First-principles data

Calculations on HgCd4Te5 (space group Cm) (on the lattice of HgZn4Te5) with GGA-PBEsol yield a mean distance to the nearest neighbour of 2.665 Å and a mean distance from the Cd site to its 4 nearest neighbours of 2.665 Å. Calculations on trigonal Hf2Co3Si4 (space group P-3m1) with AM05 yield an energy of formation of -0.5 eV per atom. Calculations on orthorhombic Ti3In (space group Cmcm) with r²SCAN yield an energy of formation of -0.2 eV per atom. With TASK, we obtain for RTP (RbTiPO5) (P = 2.5 GPa) (remark: doubtful) a hole mass (harmonic mean over directions) of 1.895 m_e. With r²SCAN, we obtain for trigonal PdAu2In2 (space group P-3m1) a density of 11.80 g/cm³, a mean distance to the nearest neighbour of 2.753 Å, a lattice constant a of 4.557 Å, a lattice constant c of 5.715 Å and a mean distance from the Pd site to its 6 nearest neighbours of 2.848 Å. With r2SCAN+rVV10, we obtain for monoclinic NbSnSSe3 (space group Cm) a volume of 24 Å³ per atom. With PBEsol+SOC, we obtain for tetragonal Sc2CrNi9 (space group P4/mmm) (+1.5% strain along the [001] axis, no transverse cell relaxation) a net moment of 0.1 μB per atom. With rev-vdW-DF2, we obtain for trigonal LaPtInO6 (space group P312) a density of states within about 0.2 eV of the Fermi level of 0.821 states/eV per atom. With HSE, we obtain for orthorhombic SrLi2Pd (space group Cmcm) an elastic Debye temperature of 223.3 K. With GGA-PBEsol, we obtain for tetragonal Ni5Au2Sb (space group I4/mmm) (remark: without LO-TO splitting) a top optical phonon of 252 cm⁻¹. With DFT-LDA, we obtain for orthorhombic Hf2C3 (space group Cmcm) (remark: doubtful: it includes the strain energy of another functional's geometry) an energy of formation of -0.1 eV per atom. Calculations on Pt4GeTe5 (space group R-3m) with r2SCAN+SOC yield a density of states within about 0.2 eV of the Fermi level of 0.470 states/eV per atom. Calculations on cubic LiMgPtSb (space group F-43m) with r²SCAN yield a volume of 17 Å³ per atom. Calculations on tetragonal AgZnTaO4 (space group I-4) with MS-B86bl yield a mean electron mass of 0.53 electron masses. Calculations on triclinic CH7Ga3O (space group P-1) with r2SCAN+D3(BJ) yield a hole mass (harmonic mean over directions) of 0.930 m_e, a shear modulus (Hill average) of 2.59 GPa, a Young's modulus (Hill average) of 6.64 GPa and a Poisson's ratio (Hill average) of 0.284. Calculations on monoclinic BeCu2GeS4 (space group C2) with HSE yield a calculated band gap of 2.4 eV. Calculations on orthorhombic LiCu2TaSeS3 (space group Ima2) with sX-LDA yield a calculated band gap of 2.5 eV. Calculations on CO2 (space group Pbcn) with rVV10 (remark: doubtful: two programs disagree under rVV10) yield a volume of 14 Å³ per atom. In the lab, CO2 (Pa-3) shows a volume of 14.82 Å³/atom (150 K, diffraction). With r²SCAN, we obtain for trigonal FrKNaSb (space group P-3m1) an energy of formation of -0.5 eV per atom. With GGA-PBEsol, we obtain for Zn7Ni (space group Fm-3m) a lowest optical phonon at the zone centre (negative if imaginary) of 103.6 cm⁻¹. Calculations on NaH3NBr (space group P21) with GGA-PBEsol yield a density of 2.041 g/cm³, a mean distance to the nearest neighbour of 1.517 Å, a lattice constant a of 4.408 Å, a lattice constant b of 6.319 Å, a lattice constant c of 7.317 Å and a β of the conventional cell of 106.8 °. Calculations on rhombohedral Ti2Cr2C3 (space group R-3m) with r²SCAN (remark: doubtful: a missing or small moment may come from starting with too little spin, or none) yield a density of 5.471 g/cm³, a mean distance to the nearest neighbour of 2.044 Å, a lattice constant a of 2.957 Å, a lattice constant c of 28.34 Å and a mean distance from the Cr site to its 6 nearest neighbours of 2.060 Å. Calculations on tetragonal VMnAl2 (space group P4/mmm) ((001) biaxial strain, ε = +3%) with PBEsol+SOC yield a calculated band gap of 0.0 eV. Calculations on CdGeAs2 (space group Amm2) (on the lattice of CdSiAs2) with GGA-PBEsol yield a density of states within about 0.4 eV of the Fermi level of 0.264 states/eV per atom. With r²SCAN, we obtain for orthorhombic Sn4SiGe3 (space group Pmm2) an energy of formation of 0.1 eV per atom. Calculations on tetragonal CsKSe (space group P4/nmm) with HSE yield an onset of strong absorption (10 per μm) of 3.910 eV, a reflectance at 589 nm of 10.69 %, a refractive index at 589 nm of 1.971, an extinction coefficient at 589 nm of 0.000, a refractive index at 193 nm of 1.362 and an extinction coefficient at 193 nm of 1.162. Calculations on Ca2WSeO8 (space group P2/c) (+1.5% uniaxial strain along [100]) with HSE yield a calculated band gap of 5.8 eV. With GGA-PBEsol, we obtain for tetragonal Ba2CuFeO3S (space group P4/nmm) ((100) biaxial strain, ε = -1.2%) a reflectance at 589 nm of 24.01 %, a refractive index at 589 nm of 2.869, an extinction coefficient at 589 nm of 0.363, a refractive index at 193 nm of 2.143 and an extinction coefficient at 193 nm of 1.013. With GGA-PBEsol, we obtain for monoclinic Pb2HgSTeSe (space group Cm) a volume of 28 Å³ per atom. With r2SCAN+rVV10, we obtain for monoclinic In2TiSe3 (space group P21/m) a mean distance from the Ti site to its 6 nearest neighbours of 2.599 Å. With PBEsol+DMFT, we obtain for trigonal Fe2Ni3Ge (space group P-3m1) a largest lasting moment of a d shell in the paramagnet of 2.357 μB and a largest instantaneous moment of a d shell of 2.642 μB. With r2SCAN+SOC, we obtain for Rb2TiWN4 (space group I-4) a hole mass (harmonic mean over directions) of 0.708 m_e.